Calculated properties

triclinic CH3N3O2S (P-1), uniaxial strain ∥ [001]: +3% by HSE06+D3 → conduction-band effective mass 6.13 m_0
trigonal Hg4MgS5 (P3m1) by MACE-MPA-0 (machine-learned potential) → ΔE_f -0.39 eV/atom
orthorhombic Al6IrNi3Pt2 (Amm2) by WC → DOS near E_F (about ±0.4 eV) 0.407 states/eV per atom
InZr2N MAX phase by hybrid DFT (HSE06) → computed energy band gap 0.00 eV
tetragonal Na2CsAsSe4 (I-42m) by DFT-PBEsol → mass density 3.767 g/cc, average nearest-neighbour interatomic distance 2.640 Å, a-axis lattice constant 7.538 Å, unit-cell parameter c 8.838 Å, ⟨d⟩ from the As site to its 4 NNs 2.334 Å
trigonal Pb6Se5Te (P-3m1) by DFT-PBEsol → computed energy band gap 0.25 eV
hexagonal SnTi2 (P63/mmc), strained +1.2% in shear between [1-100] and [0001] by hybrid DFT (HSE06) → strain energy 0.508 meV atom⁻¹, tangential stress 0.755 GPa
RbCoC4O4 (I-4) by hybrid DFT (HSE06) → V/N 19.0 Å^3/atom; vs expt.: RbCoC4O4 (C2/c): volume 19.09 Å³/atom (diffraction)
triclinic C6H9N5Pd (P-1), under 2 GPa by TASK (remark: doubtful) → conduction-band effective mass 4.44 m_0
BaPbScNbO6 (R3) by hybrid DFT (HSE06) (remark: doubtful) → ΔE_f -2.85 eV/atom
K2SrCdSb2 (P-4m2) by PET-OMAD-S (machine-learned potential) → V/N 35.5 Å^3/atom
triclinic InNaSb (P1) by DFT (r2SCAN) → V/N 31.0 Å^3/atom
orthorhombic V3ZrN4 (Cmmm) by hybrid DFT (HSE06) (remark: doubtful) → largest local magnetic moment (spin contribution) 1.685 μB
tetragonal Pt2Zr3Mg (P4/mmm) by DFT-PBEsol → minimum optical phonon frequency ω_min at the Γ point (imaginary modes negative) 62.50 cm^-1
monoclinic ScSbSe3 (P21/m), (001)-plane biaxial strain: +1.6% by LAK → conduction-band effective mass 0.75 m_0
orthorhombic Ga2MoSbO8 (Cmmm) by hybrid DFT (HSE06) (remark: not the ground state) → computed energy band gap 2.19 eV